Calculated properties

| Crystal | Symmetry | System | observed | Theory | Remark | Result |
|---|---|---|---|---|---|---|
| Ni2BC | Pmma | 1 + 1 superlattice | - | MACE-MPA-0 (machine-learned potential) | - | atomic volume 8 Å^3/atom |
| Ga$_{2}$TeSe | - | 2D sheet | - | PBE+D3(BJ) | doubtful | CBM depth below vacuum 4.2 eV |
| Cd$_{2}$STe | P3m1 | - | - | HSE | - | computed E$_{gap}$ 0.6 eV |
| InGaTe2 | - | sheet | - | PBEsol+D4 | - | formation energy per atom -0.2 eV per atom |
| GeBiSbTe₄ | - | nanosheet | - | r²SCAN+rVV10 | doubtful | ionization potential 5.4 eV |
| tin zinc telluride SnZnTe$_{2}$ | - | 2D sheet, two layers, turned 180°, Te over a hollow | - | HSEsol | - | computed E$_{gap}$ 0.8 eV |
| Al$_{3}$PSb$_{2}$ | Imm2 | - | - | GGA-PBEsol | - | average electron effective mass 0.36 m0 |
| Cd₃SSeTe | #8 | - | - | vdW-DF-cx | - | atomic volume 29 Å^3/atom |
| GeSi$_{2}$ | I4$_{1}$/amd | - | - | vdW-DF | - | G$_{Hill}$ 56.42 GPa; modulus of elasticity (Hill average) 133.3 GPa; elastic tensor component C$_{11}$ 151.6 GPa; elastic tensor component C$_{12}$ 15.69 GPa; elastic tensor component C$_{13}$ 41.70 GPa; elastic tensor component C$_{33}$ 126.1 GPa |
| VWSi2C4 | P3m1 | 1 + 1 superlattice | - | revPBE | - | density of electronic states g(E) within roughly 0.4 eV on either side of the Fermi level 0.466 states/eV per atom |
| Zr$_{2}$Hf$_{2}$CN$_{3}$ | Cm | 4 + 4 superlattice | - | vdW-DF-cx | - | atomic volume 12 Å^3/atom |
| zirconium tantalum nitride ZrTaN$_{2}$ | C2/m | - | - | r²SCAN | - | unit-cell parameter a 12.26 Å; b-axis length 3.064 Å; unit-cell parameter c 5.328 Å; ρ 11.04 g/cm3; mean NN distance 2.221 Å; lattice angle β of the conventional cell 115.6 deg |
| lithium tantalum niobium oxide Li$_{2}$TaNbO$_{6}$ | R3 | 2 + 2 superlattice | - | GGA-PBEsol | doubtful | average electron effective mass 1.21 m0 |
| CsCl-type CsI | Pm-3m | - | - | DFT-LDA | - | reciprocal of the direction-averaged inverse hole effective mass 0.855 m0 |
| Co$_{2}$Rh$_{2}$Ru$_{2}$TiTa | Pmmm | 2 + 2 superlattice | - | GGA-PBEsol | - | mean bond length at the Ti site for 12-fold coordination 2.637 Å |
| bismuth sulfide Bi$_{2}$S$_{3}$ | - | 2D sheet | - | HSE06@PBE | - | ionization potential 6.8 eV |
| WSTe | P6$_{3}$mc | - | - | PBE+D3(BJ) | - | average ε$_{∞}$ 14.83; long-wavelength refractive index n$_{∞}$ averaged over polarisation directions 3.851 |
| tantalum vanadium nitride Ta$_{2}$VN$_{3}$ | P$\bar{6}$ | - | - | GGA-PBEsol | - | formation energy per atom -1.3 eV per atom |
| cesium calcium bromide CsCaBr$_{3}$ | P6$_{3}$/mmc | - | CsCaBr3 (Pm-3m): density = 3.72 g/cm³ (Eu2+-doped) | GGA-PBE | - | unit-cell parameter a 7.987 Å; unit-cell parameter c 7.244 Å; ρ 3.424 g/cm3; mean NN distance 3.122 Å; mean bond length at the Br site for 2-fold coordination 2.904 Å |
| Pb$_{2}$Al$_{4}$CaBaSi$_{2}$ | P3m1 | 1 + 1 superlattice | - | r²SCAN | - | density of electronic states g(E) within roughly 0.4 eV on either side of the Fermi level 0.239 states/eV per atom |
| Ge$_{2}$SnSiO$_{8}$ | P1 | 2 + 2 superlattice | - | MS2 | doubtful: it includes the strain energy of another functional's geometry | formation energy per atom -2.0 eV per atom |
| Cu2Sb-type AlMnGe | - | - | ordered moment = 1.4 μB (powder, for Mn, neutron diffraction) | GGA-PBEsol | - | density of electronic states g(E) within roughly 0.4 eV on either side of the Fermi level 0.572 states/eV per atom; spin polarization P close to the Fermi level -38.93 %; maximum atom-resolved spin moment 1.798 μ_B |
| BaPbHfSnO6 | P4mm | 1 + 1 superlattice | - | GGA-PBEsol | - | atomic volume 14 Å^3/atom |
| SnCs$_{2}$Br$_{3}$Cl$_{3}$ | R$\bar{3}$m | 2 + 2 superlattice | - | PET-MAD-S 1.6 (machine-learned potential) | - | G$_{Hill}$ 5.94 GPa; modulus of elasticity (Hill average) 15.20 GPa; Poisson's ratio (Voigt–Reuss–Hill average) 0.279; longitudinal sound velocity v$_{l}$ (polycrystalline) 2.225 km/s; transverse sound velocity v$_{t}$ of the polycrystalline aggregate 1.232 km/s; elastic-constant Debye temperature T$_{D}$ 125.6 K |